{"formula": "cubic SrF2", "sg": "Fm-3m", "case": "+0.5% biaxial strain in the (110) plane", "expt.": "unstrained SrF2 (Fm-3m): volume 16.26 Å³/atom (diffraction)", "xc": "DFT-PBE", "volume [Å³/atom]": 17}
{"formula": "trigonal PtCuSn2", "sg": "P-3m1, trigonal", "case": "-1.6% biaxial strain in the (0001) plane", "xc": "PET-OMAD-S (machine-learned potential)", "energy relative to the unstrained cell [meV/atom]": 5.492, "mean in-plane stress, positive in tension [GPa]": -2.793}